tetragonal ordered Ga0.5Al0.5N in P-4m2 by HSE → theoretical bandgap energy 4.07 eV
cubic BaPd4Ge12 (barium palladium germanide) in Im-3 by PBEsol, quasi-harmonic to first order → PBEsol coefficient of linear thermal expansion (CLTE) at 300 K, averaged over the three axes 10.4 ×10⁻⁶ K⁻¹, PBEsol mean coefficient of linear thermal expansion (CLTE) between 300 and 1000 K 10.9 ×10⁻⁶ K⁻¹, average Grüneisen parameter at 300 K (PBEsol) 1.44, αV BT (300 K, PBEsol) 3.01 MPa/K
tetragonal AgThAsO in P4/nmm, temperature: 300 by Boltzmann equation in PET-MAD, on a structure that the potential relaxed and DFT didn't → wave-like tunneling fraction of κL at 300 K from the Boltzmann transport equation with a machine learning potential 4 %, 4-phonon scattering normalised by total scattering for heat-transporting modes at 300 K (phonon Boltzmann equation, MLFF) 14 %, phonon mean free path at 50% cumulative lattice thermal conductivity at 300 K (BTE, machine-learning potential) 6.4 nm
rhombohedral ordered Na0.5Li2.5Sb in R3m by r²SCAN (remark: without LO-TO splitting) → highest phonon wavenumber at q = 0 (without LO–TO splitting) 390 cm^-1
orthorhombic Li3H2F in Cmcm by r²SCAN → electronic contribution to the dielectric constant from r2SCAN 2.66
monoclinic WO2I2 in C2/c by r²SCAN → magnetization M 0.00 Bohr magnetons per atom
rhombohedral Ga2ZrCl6 (gallium zirconium chloride) in R-3 by rVV10 → magnetization M 0.00 Bohr magnetons per atom
rhombohedral KSbP2O8 in R-3 by r²SCAN → E_form -2.17 eV/atom
tetragonal intermetallic CaRh2Be2 in I4/mmm by r²SCAN → E_form -0.38 eV/atom
tetragonal CdInGaTe4 (cadmium indium gallium telluride) in I-4 by r²SCAN+rVV10 → theoretical EP at the smallest direct gap 3.69 eV, theoretical blueshift of the optical absorption onset from the electronic band gap 0.20 eV
BaSrGa4 in P6/mmm by r²SCAN → atomic volume 27.2 Å³ per atom
monoclinic CaNbO4H in P21 by r²SCAN, of the electrons alone, at long wavelengths → optical index n 2.028, n_max − n_min 0.116
LaOsSi in P213 by r²SCAN → E_form -0.54 eV/atom
hexagonal intermetallic KHg2 in P63/mmc by GGA-PBEsol → theoretical bandgap energy 0.00 eV [expt.: KHg2 (Imma): band gap 0 eV (a metal, no gap)]
trigonal WLuSe2Br3 in P3 by r²SCAN+rVV10 → atomic volume 27.6 Å³ per atom
orthorhombic Sr7Tl6Br2 (strontium thallium bromide) in Cmmm by r²SCAN+rVV10 → difference between the maximum and minimum plasma frequencies 4.72 eV
WO2Cl2 in Pmc21 by HSE → theoretical bandgap energy 3.21 eV [expt.: WO2Cl2 (Cc): band gap 2.8 eV (UV-vis diffuse reflectance)]
elpasolite ScLiK2F6 in Fm-3m by r²SCAN → magnetization M 0.00 Bohr magnetons per atom
orthorhombic Cs2O (cesium oxide) in Pnnm by r²SCAN+rVV10 → atomic volume 31.2 Å³ per atom [expt.: Cs2O (R-3m): volume 33.10 Å³/atom (diffraction)]
triclinic Hg2P2O7·2H2O in P-1 by r²SCAN → electronic contribution to the dielectric constant from r2SCAN 3.20
AlOBr in Pmmn by DD-r²SCANH with spin-orbit coupling → theoretical bandgap energy 7.02 eV
CaMg7Pd in P312 by r²SCAN → theoretical bandgap energy 0.00 eV
cubic intermetallic ScPdSn in F-43m by r²SCAN → ρ(300 K) for 8 nm × 8 nm wire from r2SCAN 47.6 micro-ohm cm
Li9Zn2Si4 in R3m by r²SCAN+rVV10 → magnetization M 0.00 Bohr magnetons per atom
2H-NiBaO3 in P63/mmc by HSE → theoretical bandgap energy 3.26 eV
tetragonal Y5Ru2Ge (yttrium ruthenium germanide) in I4/mcm, wavelength: 633, thickness: 10 by GGA-PBEsol → average C_abs/V of a small sphere in water (λ = 400–700 nm) 14.3 μm² per μm³, average C_abs/V of a small sphere in water (λ = 700–1350 nm) 4.3 μm² per μm³, imaginary part of the interband dielectric function averaged over 800–2500 nm 41.4
orthorhombic TiSeCl in Pmmn by r²SCAN → width of the transparency window above the lowest plasmon 0.00 eV, photon-energy span of the hyperbolic band 1.22 eV, CIELAB chroma 9, CIELAB lightness 60, CIELAB red–green component -7, CIE 1976 colour parameter b* 6
tetragonal LiNi3O4 (lithium nickel oxide) in I4/mmm by r²SCAN+U (remark: the magnetic order is undecided) → largest local moment 1.65 Bohr magnetons, μ_0M_s 0.00 T, abs((N_↑ − N_↓)/(N_↑ + N_↓)) at EF 0.0 %, ferromagnetic stabilization energy relative to the lowest competing magnetic order -11 meV per magnetic atom
orthorhombic AgHg2GaTe4 (silver mercury gallium telluride) in Pmn21 by HSE06 with spin-orbit coupling → energy gap Eg from the HSE06 hybrid functional with spin–orbit interaction 0.55 eV, spin splitting at the top of the valence band with the HSE06 hybrid functional 0.000 meV, HSE06 valence-band-edge Rashba constant 0.25 eV Å, fraction of the valence-band-edge spin texture along a single axis (HSE06) 92 %, overall single-axis fraction of the VBM spin texture (HSE06) 89 %, HSE06 spin-splitting energy ΔE at the CBM 2 meV
trigonal Li2ZrP2 (lithium zirconium phosphide) in P-3m1 by r²SCAN+rVV10 → magnetization M 0.00 Bohr magnetons per atom
orthorhombic Na2GeO3 in Cmc21 by GW (G0W0@r²SCAN) → theoretical bandgap energy 6.26 eV
monoclinic Ba2NdGaO5 (barium neodymium gallium oxide) in P21 by HSE (remark: 4f levels left out) → theoretical smallest valence-to-conduction band separation at the same k-point 5.01 eV